Simulation summary

Q: What does PBEsol give for Mn substituting for Mo (4-fold site) in beta′-MoO3 (space group P21/c) (1 in 8)?
A: The cell length a is 7.246 angstrom, the cell length b is 7.529 angstrom, the lattice parameter c is 10.56 angstrom, the doped-site bond distance d_avg, averaged over the 4 nearest neighbours is 1.713 angstrom and the lattice volume change on a per-atom basis is -2.701 %.

Q: What does r2SCAN give for Fe substituting for Ir in Sr2IrCoSi2 (space group P-4m2) (1 in 4)?
A: The cell length a is 3.994 angstrom, the lattice parameter c is 8.928 angstrom, the doped-site bond distance d_avg, averaged over the 4 nearest neighbours is 2.224 angstrom and the lattice volume change on a per-atom basis is -0.636 %.

Task: estimate the r2SCAN result for palladium on the iridium site in GaIr3La2 (space group R-3m) (1/12 substitution).
Answer: cell length a 5.710 angstrom, lattice parameter c 12.26 angstrom, doped-site bond distance d_avg, averaged over the 12 nearest neighbours 3.001 angstrom and lattice volume change on a per-atom basis 0.354 %

Task: estimate the r2SCAN result for CoZrSi (space group Pnma).
Answer: cell length a 6.455 angstrom, cell length b 3.846 angstrom, lattice parameter c 7.071 angstrom, volumetric mass density 6.745 g/cc, ⟨d_NN⟩ 2.454 angstrom and mean separation ⟨d⟩ between cobalt and its 4 closest neighbors 2.368 angstrom

Task: estimate the r2SCAN result for niobium on the titanium site in TiHf3As4 (space group P3m1) (1/4 substitution).
Answer: cell length a 3.766 angstrom, lattice parameter c 12.51 angstrom, doped-site bond distance d_avg, averaged over the 6 nearest neighbours 2.653 angstrom and lattice volume change on a per-atom basis 0.253 %

Task: estimate the r2SCAN result for In3S (space group R-3m).
Answer: cell length a 3.866 angstrom, lattice parameter c 23.46 angstrom, volumetric mass density 6.176 g/cc, ⟨d_NN⟩ 2.897 angstrom and mean separation ⟨d⟩ between sulfur and its 6 closest neighbors 2.821 angstrom

Task: estimate the r2SCAN result for BiAuAs (space group P2_13).
Answer: cell length a 6.610 angstrom, volumetric mass density 11.06 g/cc, ⟨d_NN⟩ 2.683 angstrom and shortest interatomic distance 2.635 angstrom

Q: What does r2SCAN give for Ga substituting for B in AlB2-type ZrB2 (space group P6/mmm) (1 in 16)?
A: The cell length a is 3.223 angstrom, the lattice parameter c is 3.581 angstrom, the doped-site bond distance d_avg, averaged over the 3 nearest neighbours is 2.011 angstrom and the lattice volume change on a per-atom basis is 4.383 %.

Q: What does r2SCAN give for Sn4Ir6La (space group P-6m2)?
A: The cell length a is 7.563 angstrom and the lattice parameter c is 4.143 angstrom.

Q: What does r²SCAN+D3(BJ) give for titanium on the antimony site (3-fold site) in orthorhombic Sb2Se3 (1/16 substitution)?
A: The cell length a is 12.09 angstrom, the cell length b is 3.981 angstrom, the lattice parameter c is 11.25 angstrom, the doped-site bond distance d_avg, averaged over the 3 nearest neighbours is 2.637 angstrom and the lattice volume change on a per-atom basis is -1.839 %.

Q: What does r2SCAN give for ZnSnAsSb (space group Cc)?
A: The cell length a is 8.618 angstrom, the cell length b is 8.628 angstrom and the lattice parameter c is 7.447 angstrom.

Q: What does r²SCAN+D3(BJ) give for Al substituting for Se (site 2 of 2) in γ-InSe (space group R3m) (1 in 14)?
A: The cell length a is 4.039 angstrom, the lattice parameter c is 24.38 angstrom, the doped-site bond distance d_avg, averaged over the 3 nearest neighbours is 2.830 angstrom and the lattice volume change on a per-atom basis is -3.176 %.

Task: estimate the r2SCAN result for bromine on the sulfur site (next to 3 Ba and 3 Y) in Y2BaS3 (space group P-3m1) (8.33% Br substitution).
Answer: cell length a 4.049 angstrom, lattice parameter c 10.35 angstrom, doped-site bond distance d_avg, averaged over the 6 nearest neighbours 3.130 angstrom and lattice volume change on a per-atom basis 1.219 %

Task: estimate the HSE06 result for tin on the magnesium site in MgC2 (space group P4_2/mnm) (1/8 substitution).
Answer: cell length a 4.016 angstrom, lattice parameter c 5.076 angstrom, doped-site bond distance d_avg, averaged over the 2 nearest neighbours 2.493 angstrom and lattice volume change on a per-atom basis 7.357 %

As measured, Rh3Ta (Pm-3m) has a = 3.86 Å (L1_2).
Q: What does r2SCAN give for L12 Rh3Ta?
A: The cell length a is 3.864 angstrom, the volumetric mass density is 14.10 g/cc, the ⟨d_NN⟩ is 2.732 angstrom and the shortest interatomic distance is 2.732 angstrom.

Q: What does PBEsol give for palladium on the nickel site (next to 1 Mn and 7 Zn) in Zn2Ni3Mn (space group P-3m1) (1/18 substitution)?
A: The cell length a is 4.035 angstrom, the lattice parameter c is 9.903 angstrom, the doped-site bond distance d_avg, averaged over the 8 nearest neighbours is 2.544 angstrom and the lattice volume change on a per-atom basis is 1.237 %.

Q: What does PBEsol give for silver on the iridium site in Co2IrMo (space group P4/mmm) (1/8 substitution)?
A: The cell length a is 3.702 angstrom, the lattice parameter c is 3.599 angstrom, the doped-site bond distance d_avg, averaged over the 12 nearest neighbours is 2.631 angstrom and the lattice volume change on a per-atom basis is 0.470 %.

Task: estimate the HSE06 result for boron on the germanium site in GeO2 (space group Ima2) (1/12 substitution).
Answer: cell length a 10.50 angstrom, cell length b 8.399 angstrom, lattice parameter c 5.118 angstrom, doped-site bond distance d_avg, averaged over the 4 nearest neighbours 1.462 angstrom and lattice volume change on a per-atom basis -4.938 %

Experimentally, W2Ag2O7 (P-1) has a = 6.033, b = 7.051, c = 7.735 Å (single crystal, single-crystal XRD, on the paper's own axes).
Q: What does r2SCAN give for W2Ag2O7 (space group P-1)?
A: The cell length a is 6.014 angstrom, the cell length b is 7.084 angstrom and the lattice parameter c is 7.605 angstrom.

Q: What does r2SCAN give for Rh2NiInB (space group P4/mmm)?
A: The cell length a is 4.109 angstrom and the lattice parameter c is 3.887 angstrom.

Q: What does r2SCAN give for tantalum on the zirconium site in InZnRhZr (space group F-43m) (1/8 substitution)?
A: The cell length a is 6.495 angstrom, the doped-site bond distance d_avg, averaged over the 8 nearest neighbours is 2.704 angstrom and the lattice volume change on a per-atom basis is -0.593 %.

Task: estimate the r2SCAN result for Ba2Ca2SbBiS (space group I4mm).
Answer: cell length a 5.268 angstrom, lattice parameter c 18.17 angstrom, volumetric mass density 4.728 g/cc, ⟨d_NN⟩ 3.028 angstrom and shortest interatomic distance 2.634 angstrom

Task: estimate the r²SCAN+rVV10 result for arsenic on the phosphorus site (site 1 of 2) in P2WO8 (space group C2/m) (12.5% As substitution).
Answer: cell length a 15.36 angstrom, cell length b 5.162 angstrom, lattice parameter c 6.950 angstrom, doped-site bond distance d_avg, averaged over the 4 nearest neighbours 1.687 angstrom and lattice volume change on a per-atom basis 0.820 %

Q: What does r2SCAN give for arsenic on the germanium site in PtSnGe (space group F-43m) (1/8 substitution)?
A: The cell length a is 6.276 angstrom, the doped-site bond distance d_avg, averaged over the 4 nearest neighbours is 2.760 angstrom and the lattice volume change on a per-atom basis is 0.541 %.

Q: What does r2SCAN give for CdHg4S2Te3 (space group Cm)?
A: The cell length a is 7.719 angstrom, the cell length b is 4.483 angstrom, the lattice parameter c is 18.44 angstrom, the volumetric mass density is 7.155 g/cc, the ⟨d_NN⟩ is 2.694 angstrom and the mean separation ⟨d⟩ between sulfur and its 4 closest neighbors is 2.643 angstrom.

Task: estimate the r2SCAN result for silicon on the arsenic site in AuTa4C2As (space group P-6m2) (1/4 substitution).
Answer: cell length a 3.245 angstrom, lattice parameter c 12.66 angstrom, doped-site bond distance d_avg, averaged over the 6 nearest neighbours 2.627 angstrom and lattice volume change on a per-atom basis -0.364 %

Q: What does r2SCAN give for In3Sc2YTe6 (space group C2/m)?
A: The cell length a is 7.467 angstrom, the cell length b is 12.87 angstrom and the lattice parameter c is 8.324 angstrom.

Q: What does r2SCAN give for zinc on the indium site in InAu2Pd (space group I-4m2) (1/8 substitution)?
A: The cell length a is 4.125 angstrom, the lattice parameter c is 8.119 angstrom, the doped-site bond distance d_avg, averaged over the 12 nearest neighbours is 2.859 angstrom and the lattice volume change on a per-atom basis is -1.124 %.

Task: estimate the r2SCAN result for CuCo7Ta3Ti (space group P3m1) (remark: doubtful).
Answer: cell length a 4.735 angstrom and lattice parameter c 7.926 angstrom

Experimentally, Cu2CdSnTe4 (I-42m) has a = 6.198, c = 12.256 Å (tetragonal).
Task: estimate the r2SCAN result for Cu2CdSnTe4 (space group I-42m).
Answer: cell length a 6.260 angstrom and lattice parameter c 12.36 angstrom

In experiments on MgSe (Fm-3m), a = 5.462 Å (rock salt).
Task: estimate the r2SCAN result for rock-salt MgSe (space group Fm-3m).
Answer: cell length a 5.473 angstrom

Q: What does r2SCAN give for indium on the tin site (next to 3 Mg and 6 Yb) in SnMgYb (space group P31m) (1/9 substitution) (remark: doubtful)?
A: The cell length a is 7.603 angstrom, the lattice parameter c is 4.647 angstrom and the doped-site bond distance d_avg, averaged over the 9 nearest neighbours is 3.121 angstrom.